At the WC level, K4LiF5 [R-3m] shows an atomic volume of 16.6 Å^3/atom.
At the rev-vdW-DF2 level, hexagonal ordered W₀.₅Mo₀.₅SSe [P6̄m2] (biaxially strained by -0.5% in the (0001) plane) shows an atomic volume of 19.4 Å^3/atom.
When Si3N4 (P63/m) is measured, the volume is 10.39 Å³/atom (150 K, diffraction). At the PET-OMat-S (machine-learned potential) level, willemite-II silicon nitride shows an atomic volume of 9.8 Å^3/atom.
According to DFT-PBE, KLaCrO4 [Cmmm] (spins ferromagnetic) has an atomic volume of 13.4 Å^3/atom.